compound & symmetry & theory & cell volume per atom [Å^3/atom] & experimental value \\
\hline
In1 K1 Se3 Zn1 & P21/m & r2SCAN+rVV10 & 26.9 & - \\
C6H18N2O10Te2V2 & P21/c & r2SCAN+U+rVV10 & 9.3 & volume = 9.56 Å³/atom (100 K, diffraction) \\
La1 Ru2 Zn3 & P6/mmm & DFT-r2SCAN & 17.1 & - \\
LaScAu4 & P4/mmm & DFT-r2SCAN & 21.0 & - \\
NbV2Co9 & P4/mmm & DFT-r2SCAN & 11.2 & - \\
ordered YPt2Sn0.5Ge1.5 & P-4m2 & DFT-r2SCAN & 19.1 & - \\
Ga1 Rh2 Sc3 & P4/mmm & DFT-r2SCAN & 17.3 & - \\
La2NiAuC & P4/mmm & DFT-r2SCAN & 21.2 & - \\
Cd2 S4 Sn1 & I-4 & r2SCAN+rVV10 & 25.1 & - \\
Hf5S8 & C2/m & DFT-r2SCAN & 20.9 & - \\
YNi2Ga3 & P6/mmm & DFT-r2SCAN & 15.7 & - \\
In1 Nb3 Ta1 & C2/m & DFT-r2SCAN & 18.7 & - \\
Au5 Rh1 Sc6 & Cmmm & DFT-r2SCAN & 18.9 & - \\
Bi1 Cu1 O6 Te1 & P2/c & DFT-r2SCAN & 13.9 & - \\
Ni2 Pt1 Ru1 & P4/mmm & DFT-r2SCAN & 12.5 & - \\
Br8 Ca1 Na3 Rb3 & R-3m & r2SCAN+rVV10 & 33.8 & - \\
Fe1 In1 Np1 O6 & P42nm & r2SCAN+U & 12.5 & - \\
Ge1 Mn1 Rb2 S4 & Fddd & r2SCAN+rVV10 & 28.4 & - \\
La3Rh3Ga8 & Immm & DFT-r2SCAN & 19.3 & - \\
Ce1 In3 Na4 S8 & R-3m & DFT-r2SCAN & 22.0 & - \\
In2 La6 Pt1 & P-62m & DFT-r2SCAN & 32.4 & - \\
Br1 Te1 Tl2 & Cmcm & r2SCAN+rVV10 & 32.9 & - \\
Al1 Pt1 Rh1 Ti1 & I-4m2 & DFT-r2SCAN & 14.5 & - \\
Hf1 P2 & P4/nmm & DFT-r2SCAN & 16.4 & - \\
F6 Li1 Re1 & R-3 & DFT-r2SCAN & 12.6 & - \\
Hg1 O12 Pu3 Tl2 & C2/m & DFT-r2SCAN & 17.0 & - \\
Nb4 Te8 Ti1 & P63/mmc & r2SCAN+rVV10 & 25.6 & - \\
C6 Nb1 Ta2 Ti3 & C2/m & DFT-r2SCAN & 10.7 & - \\
C15H16N2O3S & P-1 & r2SCAN+rVV10 & 9.4 & - \\
CsBiCuTe3 & P21/m & r2SCAN+rVV10 & 36.6 & - \\
Mg1 O6 Pm2 Ti1 & P21/c & DFT-r2SCAN & 11.8 & - \\
Bi1 Li1 O3 & Pccn & DFT-r2SCAN & 11.8 & - \\